HSE06+D3 predicts that C6N12O16 (P2_1/c) (at 1 gigapascals) has an a-axis lattice constant of 9.403 Å, a unit-cell parameter b of 9.380 Å, a unit cell dimension c of 8.856 Å, a ρ of 2.150 g/cm3, an avg. NN distance rNN of 1.248 Å and a d_min(N–first shell) of 1.200 Å. In the lab, C6N12O16 (P21/c) shows a = 9.667, b = 9.63, c = 9.056 Å (single crystal, 298 K, single-crystal X-ray diffraction, on the paper's own axes).
HSE06 predicts that WSi2 (Pnma) (ε_biax = -0.8% in the (001) plane) has a cell volume per atom of 13.9 Å3/atom. In experiments on unstrained WSi2 (I4/mmm), the volume is 13.48 Å³/atom (diffraction).
r2SCAN predicts that Cr5NiTe8 (P2/m) has a DOS near EF (about ±0.4 eV) of 0.394 states/eV per atom, a near-EF spin polarization of 20.27 % and a maximum atom-resolved spin moment of 3.733 μB.
PET-OMat-S (machine-learned potential) predicts that Ba4PbBr10 (I4/m) has a C44 of 5.70 GPa, a Poisson's ratio (Hill) of 0.344, a polycrystalline longitudinal sound velocity of 2.860 km s⁻¹, a transverse acoustic velocity vT in polycrystalline form of 1.394 km s⁻¹ and a Debye temperature from elastic constants of 138.2 K.
r2SCAN predicts that MgZnPb2P4O16 (C2/m) (in the unit cell of MgZnSn2P4O16) has a hole conductivity effective mass (directional harmonic mean) of 1.945 m_0.
SevenNet-l3i5 (machine-learned potential) predicts that BaSrCu2Se2F2 (P4mm) has a lowest zone-centre optic mode frequency (negative when imaginary) of 26.25 cm⁻¹.
PET-OMat-S (machine-learned potential) predicts that TaMnCu6 (P4/mmm) has a cell volume per atom of 13.1 Å3/atom.
HSE06 predicts that CMn2 (P-3m1) has a K0 of 122 GPa.
BLYP gives Lu3InC (Pm-3m) a DOS near EF (about ±0.2 eV) of 0.144 states/eV per atom.
r2SCAN predicts that Mg2V2O7 (C2/m) has a formation energy per atom of -2.81 eV per atom. As measured, Mg2V2O7 (triclinic, P-1) has a formation enthalpy of -2835.9 kJ/mol, or -2.672 eV/atom (298 K).
PET-OMat-S (machine-learned potential) predicts that C14H10P2 (P2_1/c) (remark: doubtful: it includes the strain energy of another functional's geometry) has a formation energy per atom of 0.01 eV per atom.
HISS gives Pt5Ni2 (I4/mmm) (uniaxial strain ε = +1.5% along [110]) (remark: doubtful: the cells may be in different spin or electronic states, so their differences needn't come from the stated change) a DOS near EF (about ±0.2 eV) of 0.465 states/eV per atom, a near-EF spin polarization of -50.41 % and a maximum atom-resolved spin moment of 1.013 μB.
evGW0@r2SCAN gives CH4N2Se (P4/nmm) (at 2 gigapascals) a calculated band-gap energy of 6.67 eV.
r2SCAN gives TiNb2Ge2 (P4/mbm) (in the unit cell of TiNb2Si2) a DOS near EF (about ±0.2 eV) of 0.284 states/eV per atom.
DSH predicts that C10H16N4O4 (P2_1/c) (at 2 gigapascals) has a calculated band-gap energy of 6.89 eV.
MACE-MPA-0+D3(BJ) (machine-learned potential) gives Hg2Zn5O7 (I-4m2) a cell volume per atom of 13.6 Å3/atom.